{"formula": "monoclinic TaTiSi₄", "sg": "P2/c", "case": "(100) in-plane biaxial strain of +1.5%", "xc": "OFR2", "near-Fermi-level density of states (DOS, window half-width ≈ 0.4 eV) [states/eV per atom]": 0.304}
{"formula": "AlB2-type HfB2", "sg": "P6/mmm", "experiment": "volume 9.90 Å³/atom (diffraction)", "xc": "LDA", "atomic volume [Å3/atom]": 9.5}
{"formula": "Zn2SnPbAs4", "sg": "Ama2", "case": "on the lattice of Zn2SnGeAs4", "xc": "HSE06", "theoretical energy gap [eV]": 0.00}
{"formula": "orthorhombic Pb₅SSe₄", "sg": "Immm", "xc": "r2SCAN", "remark": "doubtful", "reciprocal of the direction-averaged inverse hole effective mass [m0]": 0.139}
{"formula": "monoclinic K₂HgSiSSe₃", "sg": "Cm", "xc": "r2SCAN+D3(BJ)", "theoretical energy gap [eV]": 0.98}
{"formula": "NbVO5", "sg": "P4/nmm", "xc": "r2SCAN", "atomic volume [Å3/atom]": 13.4}
{"formula": "ruthenium metal", "case": "(0001) in-plane biaxial strain of +1.6%", "experiment": "unstrained Ru (P63/mmc): volume 13.57 Å³/atom (diffraction)", "xc": "EAM (force field)", "atomic volume [Å3/atom]": 14.1}
{"formula": "hexagonal Ir₄Co₅Ni", "sg": "P6̄m2", "xc": "MACE-MPA-0 (machine-learned potential)", "atomic volume [Å3/atom]": 12.7}
{"formula": "Ca2TiBiO6", "sg": "R3", "xc": "MACE-MPA-0 (machine-learned potential)", "enthalpy of formation [eV/atom]": -2.61}
{"formula": "Rh4Ru", "sg": "R-3m", "case": "on the lattice of Rh4Ni", "xc": "PBEsol", "mean nearest-neighbour distance [Å]": 2.610, "⟨dNN⟩ (Ru site, 12-fold coordination) [Å]": 2.629}
{"formula": "Hf4Fe3Zn", "sg": "P4/mmm", "xc": "r2SCAN+rVV10", "atomic volume [Å3/atom]": 15.7}
{"formula": "tetragonal Ti₅Cu₃", "sg": "P4/mmm", "xc": "r2SCAN", "bulk modulus K [GPa]": 135}
{"formula": "orthorhombic UCr₂", "sg": "Imma", "xc": "WC", "theoretical energy gap [eV]": 0.00}
{"formula": "cubic Cr₄AgHgSe₈", "sg": "F4̄3m", "case": "ferromagnetic alignment", "xc": "WC", "net magnetization [μB per atom]": 0.80}
{"formula": "YScSe", "sg": "P4/nmm", "case": "-0.8% biaxial strain in the (001) plane", "xc": "MACE-MPA-0 (machine-learned potential)", "strain energy [meV atom⁻¹]": 1.407, "mean in-plane stress σ∥ (positive = tensile) [GPa]": -1.288}
{"formula": "trigonal Al₂Ga₂N₃As", "sg": "P3m1", "case": "-3.6% [0001] uniaxial strain", "xc": "r2SCAN", "theoretical energy gap [eV]": 0.00}
{"formula": "trigonal Hf₃TiSe₅Te₃", "sg": "P3m1", "case": "+1.6% [11̄00] uniaxial strain", "xc": "HSE06+D3(BJ)", "theoretical energy gap [eV]": 0.00}
{"formula": "rhombohedral Mn₂NiMoO₆", "sg": "R3", "xc": "PBEsol+SOC", "remark": "doubtful", "net magnetization [μB per atom]": 0.72}
{"formula": "Cr2FePt9", "sg": "P4/mmm", "xc": "PBEsol", "net magnetization [μB per atom]": 0.83}
{"formula": "cubic aluminum monoselenide", "sg": "Fm3̄m", "xc": "HSE06", "enthalpy of formation [eV/atom]": -0.46}
{"formula": "Ba2LaTaO6", "sg": "R-3", "case": "-1.5% biaxial strain in the (11-20) plane", "xc": "HSE06", "remark": "doubtful: the cells may differ in a second way, such as a distortion that only some of them made, so their differences needn't come from the stated change", "theoretical smallest direct gap [eV]": 5.236, "reciprocal of the direction-averaged inverse hole effective mass [m0]": 1.470, "strain energy [meV atom⁻¹]": 4.284, "mean in-plane stress σ∥ (positive = tensile) [GPa]": -2.998}
{"formula": "tetragonal Co₄ZnGa₃", "sg": "P4/mmm", "xc": "r2SCAN", "enthalpy of formation [eV/atom]": -0.13}
{"formula": "trigonal In₂Ga₂NAs₃", "sg": "P3m1", "xc": "HSE06", "theoretical energy gap [eV]": 0.00}
{"formula": "cubic Pu₄BiAs₃", "sg": "Pm3̄m", "xc": "PET-OMat-S (machine-learned potential)", "lowest zone-center optical phonon frequency (negative if imaginary) [cm-1]": 40.71}